AlGe2InSr (space group P3m1, No. 156); GGA-PBEsol (remark: doubtful); ρ_ph(300 K) in the ab plane: 46.83 uOhm cm; phonon contribution to the c-axis resistivity at 300 K: 102.2 uOhm cm; e-ph coupling constant: 0.222; conduction-electron mean free path at 300 K: 12.76 nm
Y10PN (space group P2/m), +3% biaxial strain in the (001) plane, other dimensions held; HSE; computed energy band gap: 0.00 eV
A15 AuNb3, +3% biaxial strain in the (111) plane; HSE; cell volume per atom: 18.0 Å3/atom; vs experiment: unstrained AuNb3 (Pm-3n): volume 17.56 Å³/atom (diffraction)
NbIrLi (space group P-62m); HSE (remark: doubtful); density of electronic states g(E) within roughly 0.2 eV on either side of the Fermi level: 0.604 states/eV per atom
AgLu2Sn (space group Fm-3m, No. 225); rev-vdW-DF2; formation enthalpy: -0.41 eV/atom
Au2InMgZr8 (space group I4/mmm, No. 139); MACE-MPA-0 (machine-learned potential); bulk modulus B: 91 GPa
C6HfNb3Ta2 (space group P3m1, No. 156); MACE-MPA-0 (machine-learned potential); lowest Γ-point phonon frequency excluding acoustic modes (imaginary reported as negative): 79.06 cm-1
Ag4Pt2GaSi (space group P-6m2); HSE; density of electronic states g(E) within roughly 0.2 eV on either side of the Fermi level: 0.375 states/eV per atom
HfN3TiZr (space group P-6m2, No. 187); HISS; density of electronic states g(E) within roughly 0.4 eV on either side of the Fermi level: 0.201 states/eV per atom
wurtzite AlP (space group P63mc), at 1.5 GPa; r²SCAN; cell volume per atom: 20.2 Å3/atom
CaCs2Mg2S4 (space group C2/m, No. 12); r²SCAN (remark: without LO-TO splitting); ω_max(Γ): 396 cm-1
BeCd4Se3Te2 (space group Imm2, No. 44), on the lattice of BeZn4Se3Te2; DFT-LDA; computed E_g^dir: 0.947 eV
CoGaNi2 (space group P4/mmm, No. 123), -3% uniaxial strain along [001]; r²SCAN; lowest Γ-point phonon frequency excluding acoustic modes (imaginary reported as negative): 178.0 cm-1
HfNTa (space group Cmmm, No. 65); HSE; density of electronic states g(E) within roughly 0.2 eV on either side of the Fermi level: 0.377 states/eV per atom
BaSrZnGe (space group Amm2); r2SCAN+D3(BJ)-ATM+SOC; density of electronic states g(E) within roughly 0.2 eV on either side of the Fermi level: 0.569 states/eV per atom; avg. Fermi velocity v_F: 2.126 10⁵ m/s
ZrTiPdIn (space group P4mm); HSEsol (remark: doubtful); avg. Fermi velocity v_F: 3.674 10⁵ m/s
Y2Mn4Sn3Si (space group Amm2); r²SCAN (remark: not the ground state; doubtful: the cells may be in different spin or electronic states, so their differences needn't come from the stated change); average bond length from Si to its 5 closest atoms: 2.511 Å
Cs3IO (space group Pm-3m, No. 221), on the lattice of Rb3OI; GGA-PBEsol; lowest Γ-point phonon frequency excluding acoustic modes (imaginary reported as negative): -116.6 cm-1
SeSnZn (space group P3m1, No. 156); GGA-PBEsol; Debye temperature from elastic constants: 236.0 K
θ-Al2O3 (space group C2/m); GGA-PBEsol (remark: without LO-TO splitting); ω_max(Γ): 816 cm-1; vs experiment: Al2O3 (corundum, R-3c): highest zone-centre phonon 751 cm⁻¹ (ceramic, Raman backscattering)
Ni4PdPt (space group F-43m, No. 216), on the lattice of MnPdNi4; WC; net magnetization: 0.49 μ_B/atom
Sc3Si5 (space group P-62m, No. 189); GGA-PBEsol; density of electronic states g(E) within roughly 0.2 eV on either side of the Fermi level: 0.386 states/eV per atom; G_H: 81.12 GPa; Hill Young's modulus E_H: 194.5 GPa; c11: 216.1 GPa; c12: 59.63 GPa; c13: 59.70 GPa
S6Te2V3W (space group P3m1, No. 156); optB86b-vdW; density of electronic states g(E) within roughly 0.4 eV on either side of the Fermi level: 0.430 states/eV per atom; spin polarization ratio near the Fermi energy: -31.23 %; maximum local spin moment: 0.808 Bohr magnetons
NbPt2S6 (space group C2/m); r²SCAN; density of electronic states g(E) within roughly 0.2 eV on either side of the Fermi level: 0.527 states/eV per atom
CuHfInPd (space group F-43m, No. 216), +3% biaxial strain in the (110) plane; HSE03; computed energy band gap: 0.00 eV
ordered CdSiP0.5Sb0.5As (space group C2, No. 5), +2% uniaxial strain along [010], other dimensions held; r²SCAN; strain energy: 3.069 meV/atom; σ (uniaxial, tension positive): 1.967 GPa
Cd3STe2 (space group Imm2, No. 44), -2% biaxial strain in the (001) plane; Stillinger-Weber (force field); lowest Γ-point phonon frequency excluding acoustic modes (imaginary reported as negative): 68.17 cm-1
InCuAsO4 (space group I-4); GGA-PBEsol; formation enthalpy: -0.96 eV/atom
NbRu3TaW (space group Pm, No. 6); GGA-PBEsol; electron-phonon resistivity at 300 K: 28.2 uOhm cm
AuLaNiZn (space group R3m, No. 160); PET-OMat-S (machine-learned potential); c44: 23.04 GPa; ν_H: 0.349; polycrystalline longitudinal sound velocity: 3.474 km s⁻¹; polycrystalline shear wave velocity: 1.673 km s⁻¹; Debye temperature from elastic constants: 204.4 K
CaHg (space group Cmcm); r2SCAN+SOC; cell volume per atom: 27.6 Å3/atom
Cs4SeS5 (space group Cm); r2SCAN+D4 (remark: doubtful: it includes the strain energy of another functional's geometry); formation enthalpy: -1.05 eV/atom